Calculated properties

According to SevenNet-0 (machine-learned potential), NiFe₂ (Fm3̄m, #225) (remark: without LO-TO splitting) has a top zone-centre optical mode of 242 cm^-1.

According to SevenNet-0 (machine-learned potential), HfSiC₂ (P3m1, #156) has a second-order elastic constant C44 of 37.09 GPa, a Poisson's ratio (Voigt–Reuss–Hill average) of 0.358, an isotropic aggregate V_P of 6.114 km s⁻¹, a transverse acoustic velocity v_T in polycrystalline form of 2.876 km s⁻¹ and a Debye characteristic temperature from elastic data of 410.1 K.

According to PET-OMat-S+D3(BJ) (machine-learned potential), YSc₂N₃ (C2/m, #12) has a cell volume per atom of 12 Å^3/atom.

At the PBEsol level, CdGa₂S₄ (Fd3̄m, #227) (uniaxial [001] strain of -1.2%) shows a cell volume per atom of 20 Å^3/atom. When unstrained CdGa2S4 (I-4) is measured, the volume is 22.37 Å³/atom (diffraction).

At the SevenNet-0 (machine-learned potential) level, B₄AlNSb₄ (R3m, #160) shows a frequency of the lowest Γ-point optical mode (negative values denote imaginary frequencies) of 45.80 cm^-1.

At the PBE level, MnFe₂Ni₂ (I4mm, #107) (uniaxial [001] strain of -1%) shows a calculated bandgap of 0.0 eV.

According to GW (G0W0@PBEsol), NaYAsBr (R3m, #160) (under biaxial strain of -1% in the (0001) plane) has a calculated bandgap of 2.8 eV.

According to PBEsol, SnGe₃Te₄ (Cm, #8) (under biaxial strain of -1.2% in the (001) plane) has a lattice parameter a of 7.353 Å, a cell length b of 4.169 Å, a c of 14.40 Å, a density ρ of 6.478 g/cm^3, an average nearest-neighbor distance of 2.871 Å and a shortest Ge–X distance (X in the first shell) of 2.833 Å.

At the PET-MAD-S 1.6 (machine-learned potential) level, VWC₂ (Pmm2, #25) shows a cell volume per atom of 10 Å^3/atom.

At the PET-OMat-S (machine-learned potential) level, Ti₂Ga (P6₃/mmc, #194) (pressurized to 7.5 GPa) shows a cell volume per atom of 15 Å^3/atom. Experimentally, Ti2Ga (P63/mmc) at ambient pressure has a volume of 16.15 Å³/atom (diffraction).

According to r2SCAN, HfTi₇Si₈ (Fmmm, #69) (biaxially strained by +3% in the (100) plane, cell otherwise fixed) has an average DOS within approximately ±0.4 eV of the Fermi level of 0.567 states/eV per atom, an energy difference ΔE with respect to the unstrained lattice of 22.42 meV per atom and a direction-averaged in-plane stress σ_ip (positive for tension) of 7.834 GPa.

At the r²SCAN+rVV10 level, GeZnSeTe (P6̄m2, #187) (remark: doubtful) shows an average DOS within approximately ±0.2 eV of the Fermi level of 0.115 states/eV per atom.

According to PBEsol, Cu4In3AlO8 (C2/m) has a formation energy per atom of -1.4 eV atom⁻¹.

At the PBEsol level, GaAs (under biaxial strain of +2% in the (110) plane) shows a cell volume per atom of 23 Å^3/atom. As measured, unstrained GaAs (F-43m) has a volume of 22.59 Å³/atom (diffraction).

At the PET-MAD-S 1.6 (machine-learned potential) level, GaAl2Bi3 (P3m1) (remark: without LO-TO splitting) shows a top zone-centre optical mode of 302 cm^-1.

At the PBEsol level, TiGe₂TaO₆ (Fm3̄m, #225) shows an average DOS within approximately ±0.2 eV of the Fermi level of 0.431 states/eV per atom.